First-principles data

| Formula | Space group | Case | Theory | Remark | top zone-centre optical mode [1/cm] | experimental value |
|---|---|---|---|---|---|---|
| Cs2P2SO5 | Imm2 | -1% biaxial strain in the (001) plane | DFT (PBEsol) | without LO-TO splitting | 1224 | - |
| CsYRuH6 | F-43m | - | N12 | without LO-TO splitting | 1722 | - |
| AlMg$_2$Pd$_2$ | Immm | - | r2SCAN meta-GGA | without LO-TO splitting | 371 | - |
| ordered GeS$_{0.5}$Se$_{0.25}$Te$_{0.25}$ | Cm | at p = 2 GPa | r2SCAN meta-GGA | without LO-TO splitting | 275 | - |
| WC-type zirconium monosulfide | P$\bar{6}$m2 | +2% (10$\bar{1}$0) biaxial strain, out-of-plane dimension fixed | DFT (PBEsol) | without LO-TO splitting | 310 | - |
| BLiSe$_2$ | I$\bar{4}$2d | at p = 3 GPa | DFT (PBEsol) | without LO-TO splitting | 640 | - |
| Cu$_2$GePd$_3$ | Cmmm | uniaxially strained by -2% along [010] | HSE06 hybrid DFT | without LO-TO splitting | 214 | - |
| Cu$_2$FePd | P4mm | uniaxially strained by +2% along [100] | MACE-MPA-0 (machine-learned potential) | without LO-TO splitting | 226 | - |
| ordered Sn$_{0.125}$Ge$_{0.125}$Si$_{0.75}$ | Pmm2 | - | GFN1-xTB (tight binding) | without LO-TO splitting | 461 | - |
| CuRuY | Imma | +2% (001) biaxial strain, out-of-plane dimension fixed | PET-OMat-S (machine-learned potential) | without LO-TO splitting | 221 | - |
| InO$_4$ScZr$_2$ | Cmmm | - | MACE-MPA-0 (machine-learned potential) | without LO-TO splitting | 500 | - |
| ordered K$_{0.5}$Na$_{0.5}$ZnP | P4mm | - | r2SCAN meta-GGA | without LO-TO splitting | 294 | - |
| AgCaPdY | F$\bar{4}$3m | - | DFT (PBEsol) | without LO-TO splitting | 204 | - |
| Al$_2$Ru | Fm$\bar{3}$m | - | DFT-LDA | without LO-TO splitting | 331 | - |
| Ba$_2$CrO$_6$Sb | Fm$\bar{3}$m | (111)-plane biaxial strain: +0.75% | PBE0 | without LO-TO splitting | 753 | - |
| Co$_6$HfNbSc$_4$ | I4/mmm | - | r2SCAN meta-GGA | without LO-TO splitting | 282 | - |
| Mg$_2$PbSb$_4$Si | I$\bar{4}$ | (001)-plane biaxial strain: -1.6% | PET-MAD-S 1.6+D3(BJ) (machine-learned potential) | without LO-TO splitting | 331 | - |
| TiNi2 | Fd-3m | - | HSE06 hybrid DFT | without LO-TO splitting | 418 | - |
| alpha-PbO2-type GeO2 | Pbcn | +1.5% biaxial strain in the (001) plane | r2SCAN meta-GGA | without LO-TO splitting | 792 | unstrained GeO2 (rutile-type, P42/mnm): highest zone-centre phonon = 873 cm⁻¹ (300 K, micro-Raman spectroscopy) |
| Ge$_2$NiPtTi$_2$ | R3m | uniaxially strained by -1% along [0001] | r2SCAN meta-GGA | without LO-TO splitting | 302 | - |
| CaPbSr$_2$Te$_4$ | P2/m | - | DFT (PBEsol) | without LO-TO splitting | 175 | - |
| Ga$_2$In$_2$Y | I4/mmm | - | DFT (PBEsol) | without LO-TO splitting | 193 | - |
| Mg$_2$SSe$_2$Zn | Imm2 | - | MACE-MPA-0 (machine-learned potential) | without LO-TO splitting | 314 | - |
| BaAlBO3F2 | P63/m | - | DFT (PBEsol) | without LO-TO splitting | 1275 | - |